Computed values

HSE06 gives Tl2Cu2Zr3S8 (C2/m) a computed band gap of 1.65 eV. r2SCANh predicts that K3In2Te4 (P1) has a computed band gap of 1.95 eV. HSE06 predicts that BaY2S4 (Pnma) has a computed band gap of 2.65 eV. In the lab, InMo3Se3 (P63/m) shows a band gap of 0 eV (a metal, no gap). HSE06 predicts that InMo3Se3 (P63/m) has a computed band gap of 0.00 eV. HSE06 gives K2TiSi3O9 (R3) a computed band gap of 5.34 eV. HSE06+D3 predicts that Hg3CdS4 (I-42m) has a computed band gap of 0.86 eV. r²SCAN gives ZrV2Se4 (Cm) a computed band gap of 0.37 eV. GW (G0W0 from r2SCAN) gives TaSb7F40 (P-1) (start: r²SCAN) a computed band gap of 8.26 eV. HSE06 gives Ba2HoSbO6 (Fm-3m) (remark: 4f levels left out) a computed band gap of 5.72 eV. r²SCAN gives TbRu2Ge2 (I4/mmm) (remark: 4f levels left out) a computed band gap of 0.00 eV. HSE06 gives PdAsS (P213) a computed band gap of 0.00 eV. DD-r2SCANH with spin-orbit coupling predicts that ZrGeO4 (I41/a) has a computed band gap of 6.72 eV. HSE06 predicts that Bi7TiSb24S48 (Cm) has a computed band gap of 1.45 eV. HSE06 predicts that trirutile Li2GeF6 has a computed band gap of 8.86 eV. HSE06 predicts that MgZnTi2O6 (R3) has a computed band gap of 5.04 eV. HSE06 gives Cu3VTe3Se (R3m) a computed band gap of 1.20 eV. HSE06 gives BaReN3 (C2/c) a computed band gap of 2.79 eV. HSEsol predicts that MgCd3Zn8Te12 (P1) has a computed band gap of 2.07 eV. r²SCAN gives Sr16YSc31O64 (Cm) a computed band gap of 3.33 eV. OFR2 gives Zr7N8 (P-1) a computed band gap of 0.00 eV. When LiGaTe2 (I-42d) is measured, the band gap is 2.31 eV (chalcopyrite). G0W0 with spin-orbit coupling predicts that chalcopyrite LiGaTe2 (I-42d) has a computed band gap of 2.71 eV. PBEsol gives Hf2AlN MAX phase (P63/mmc) a computed band gap of 0.00 eV. HSE06 predicts that BaLaGa3O7 (Cmm2) has a computed band gap of 5.13 eV. Experimentally, NbO2 (I41/a) has a band gap of 0.88 eV. HSE06 gives NbO2 (P21/c) a computed band gap of 1.18 eV. DD-RSH-CAM with spin-orbit coupling gives Y2Si3O3N4 melilite a computed band gap of 5.03 eV. r²SCAN gives La2Ni15Cu2 (R-3m) a computed band gap of 0.00 eV. r²SCAN gives Ta2MoBe2 (P4/mbm) a computed band gap of 0.00 eV. HSE06 gives ZnGaPS (R3m) a computed band gap of 2.77 eV. HSE06+D3 predicts that ZnAlAsSe (R3m) has a computed band gap of 2.56 eV. DD-r2SCANH with spin-orbit coupling predicts that K4SnSe4 (Pnma) has a computed band gap of 3.58 eV. r2SCAN+rVV10 gives RbCa2As5 (Cmc21) a computed band gap of 0.75 eV. an optimally tuned hybrid with spin-orbit coupling predicts that MgHgTe2 (R3m) has a computed band gap of 1.18 eV.